At the r²SCAN level, anti-ThCr2Si2-type La2BiO2 (+1.6% (001) biaxial strain, out-of-plane dimension fixed) shows a lowest optical phonon at the zone centre (negative if imaginary) of 53.15 cm⁻¹.
According to PBE0, AlB2N3 (space group Cm) (-3% uniaxial strain along [100], other dimensions held) has a calculated smallest direct gap of 5.402 eV.
According to HSEsol, BaRuAs (space group P4/nmm, tetragonal) has a calculated band gap of 0.0 eV.
According to PBEsol, Na2CuAsS4 (space group I-42m) has an energy of formation of -0.5 eV/atom.
At the BEEF-vdW level, CaLaFe2C2 (space group Imma) shows an energy of formation of -0.1 eV/atom.
At the OFR2 level, TiCrMo (space group Imma, orthorhombic) shows a density of states within about 0.4 eV of the Fermi level of 0.691 states/eV per atom and an energy of mixing from TiCr2 and TiMo2 in the Fd-3m structure of 31.85 meV/atom.
According to PBEsol, Ti2MoZr6N3 (space group C2/m, monoclinic) (-2% uniaxial deformation along [010]) (remark: without LO-TO splitting) has a top optical phonon of 689 cm-1.
According to rVV10, CoPS4 (space group C2/m) has a hole mass (harmonic mean over directions) of 1.195 m_e, a shear modulus (Hill average) of 32.78 GPa, a Young's modulus (Hill average) of 80.74 GPa and a Poisson's ratio (Hill average) of 0.232.
At the LDA level, NiAl4 (space group R-3m) shows a calculated band gap of 0.0 eV.
At the PBEsol level, BeHg3S4 (space group P-43m, cubic) shows a longitudinal speed of sound in a polycrystal of 3.761 km/s, a transverse speed of sound in a polycrystal of 1.815 km/s and an elastic Debye temperature of 216.5 K.
According to PET-MAD-S 1.6 (machine-learned potential), Y2Ru2Zn (space group Immm, orthorhombic) has a volume of 20 Å³/atom.
According to r²SCAN, Ir2NiCuAl4 (space group Cmmm, orthorhombic) has an electron-phonon coupling constant λ of 0.237 and an electrons' mean free path at 300 K of 20.57 nm.
At the HSE06 level, Ag3Al5 (space group P-6m2, hexagonal) shows a calculated band gap of 0.0 eV.
At the vdW-DF2 level, MnZn3Te4 (space group P-42m) (+1.6% biaxial strain in the (110) plane, other dimensions held) shows a largest spin moment on one atom of 4.143 μB.
According to r²SCAN, CsInS2 (space group I-4m2, tetragonal) has a mean electron mass of 0.27 m_e.
According to MS-PBEl, MgCrBr6 (space group R-3, rhombohedral) (remark: doubtful: it includes the strain energy of another functional's geometry) has an energy of formation of -0.8 eV/atom.
At the r²SCAN level, AcCuOTe (space group P4/nmm, tetragonal) shows a mean electronic relative permittivity of 7.394 and a long-wavelength refractive index (mean over directions) of 2.719.
According to HSE06, Pb4CGe3 (space group Amm2, orthorhombic) has an energy of formation of 0.5 eV/atom.
At the r²SCAN level, SrZnTeO5 (space group C2/c, monoclinic) shows a volume of 14 Å³/atom.
At the HSE06 level, GaAlB2N4 (space group Cm, monoclinic) ((100)-plane biaxial strain: -0.8%) shows a calculated smallest direct gap of 5.457 eV.
According to PBEsol, CdZn4Te5 (space group R3m, rhombohedral) has a bulk modulus of 48 GPa.
At the r²SCAN level, CuAsS (space group Pmn21, orthorhombic) shows a phonon-limited resistivity at 300 K of 35 μΩ cm.
According to mBEEF, scheelite-type LuVO4 (space group I41/a, tetragonal) ((110)-plane biaxial strain: +0.5%) has a calculated smallest direct gap of 2.869 eV. As measured, unstrained LuVO4 (I41/amd) has a band gap of 3.76 eV (optical absorption).
According to HISS+SOC, W4Si3Ge5 (space group Imm2, orthorhombic) (under 15 GPa pressure) has a calculated band gap of 0.0 eV.